Computed values

When rock-salt PbSe (Fm-3m) (at 6 GPa) is calculated with PBE (remark: doubtful), the Gruneisen gamma at 300 K is 1.608. Measurements on PbSe (NaCl type, Fm-3m) at ambient pressure find a Grüneisen parameter of 1.65.
When Nb2HfC (P63/mmc, no. 194) is calculated with LDA (remark: doubtful: it includes the strain energy of another functional's geometry), the formation energy from the elements is -0.3 eV/atom.
We ran PBEsol on ZnO (F-43m) (at 3 GPa) and found that its average volume per atom is 12 Å³ per atom. Experiment gives ZnO (P63mc) at ambient pressure a volume of 11.90 Å³/atom (293 K, diffraction).
When Al3AsSb2 (P3m1, no. 156) (-3% [0001] uniaxial strain) is calculated with PBEsol, the CBM effective mass is 0.11 m_e.
When wurtzite AlAs (P63mc, no. 186) is calculated with PBEsol (remark: without LO-TO splitting), the highest Γ-point phonon frequency is 357 cm-1. Measurements on AlAs (zinc blende, F-43m) find a highest zone-centre phonon of 363 cm⁻¹ (Raman).
We ran LDA on alpha-GeTe (R3m, no. 160) (+3% (11-20) biaxial strain, out-of-plane dimension fixed) (remark: without LO-TO splitting) and found that its highest Γ-point phonon frequency is 133 cm-1. Experiment gives unstrained GeTe (rhombohedral, R3m) a highest zone-centre phonon of 122 cm⁻¹ (A1 mode, Raman).
When TiCuAl2 (P4/mmm, no. 123) is calculated with r²SCAN (remark: without LO-TO splitting), the highest Γ-point phonon frequency is 301 cm-1.
When ZrTaGe2 (P4/mmm, no. 123) is calculated with r²SCAN, the θ_D from elastic constants is 336.3 K.
We ran GW (G₀W₀@PBE) on AlSb and found that its theoretical minimum direct band gap is 2.284 eV. When it is measured, the smallest direct gap is 2.3 eV.
We ran PBE on Hg2SeS (P-4m2) and found that its enthalpy of mixing ΔH_mix from the F-43m end members HgS and HgSe is 5.042 meV per atom.
When Ga4P3As (P-4m2, no. 115) is calculated with PBEsol (remark: without LO-TO splitting), the highest Γ-point phonon frequency is 373 cm-1.
When delafossite CuGaO2 (+3.6% [0001] uniaxial strain) is calculated with MS2 (remark: doubtful), the m_h* (harmonic average over directions) is 1.131 m_e.
When SnCl4 (I4/mmm, no. 139) is calculated with PBE+D3(BJ), the average volume per atom is 27 Å³ per atom.
When HfSiC2 (R3m, no. 160) is calculated with optB88-vdW (remark: doubtful: the cell is unstable against strain in DFT), the Voigt–Reuss–Hill shear modulus is 42.16 GPa, the E_VRH is 116.8 GPa, the stiffness matrix element C11 is 297.1 GPa, the stiffness matrix element C12 is 88.74 GPa, the stiffness matrix element C13 is 97.15 GPa and the stiffness matrix element C33 is 372.2 GPa.
When rhombohedral LaAlO3 (R-3c, no. 167) (under biaxial strain of +0.5% in the (0001) plane) is calculated with PBEsol, the strain perpendicular to the (0001) plane is -0.235 %.
We ran rev-vdW-DF2 on Na2Te (Fm-3m) (-1.6% uniaxial strain along [110]) and found that its average volume per atom is 32 Å³ per atom. In the lab, unstrained Na2Te (Fm-3m) shows a volume of 32.42 Å³/atom (diffraction).
We ran PBEsol+D3(BJ) on Rb (I4/mmm, no. 139) and found that its average volume per atom is 79 Å³ per atom. In the lab, Rb (Im-3m) shows a volume of 87.10 Å³/atom (5 K, diffraction).
When CaB6 (Pm-3m, no. 221) is calculated with PBEsol, the average volume per atom is 10 Å³ per atom. In experiments on it, the volume is 10.17 Å³/atom (diffraction).
We ran MS2 on MgZnSSe (P3m1, no. 156) (pressurized to 6 GPa) and found that its theoretical minimum direct band gap is 2.465 eV.
When MgCu2-type BaPt2 is calculated with PBEsol, the bulk elastic modulus is 125 GPa.
When ZrMoN (P3m1, no. 156) is calculated with PBEsol, the (ρλ)_avg over directions is 14.61 10⁻¹⁶ Ω m², the (ρλ)_ab is 14.58 10⁻¹⁶ Ω m², the c-axis resistivity–mean free path product is 14.66 10⁻¹⁶ Ω m², the VRH Poisson's ratio is 0.283, the isotropic aggregate V_P is 6.827 km/s and the isotropic aggregate V_S is 3.758 km/s.
When WGeC2 (P-4m2, no. 115) is calculated with PBEsol (remark: without LO-TO splitting), the highest Γ-point phonon frequency is 667 cm-1.
We ran PBEsol on antifluorite Mg2Ge (Fm-3m, no. 225) (pressurized to 1.5 GPa) and found that its a is 6.306 Å, its ρ is 3.212 g/cm3, its average nearest-neighbour interatomic distance is 2.730 Å, its shortest Mg–X distance (X in the first shell) is 2.730 Å, its largest Mg–ligand distance in the first coordination shell is 2.730 Å and its volume strain ε_V is -2.656 %. Experiment gives Mg2Ge (antifluorite, Fm-3m) at ambient pressure a = 6.38 Å (298 K) and a density of 3.08 g/cm³.
When HfTiN2 (P-6m2, no. 187) is calculated with MACE-MPA-0 (machine-learned potential), the average volume per atom is 11 Å³ per atom.